Cs3CrF7 (P4/mbm): theory against experiment

Lattice constant a: calculated: PBE+U 8.647 Å | lab: 8.39 Å (diffraction)
Volume: calculated: PBE+U 21.3 Å³/atom | lab: 19.99 Å³/atom (diffraction)
Lattice constant c: calculated: PBE+U 6.266 Å | lab: 6.247 Å (diffraction)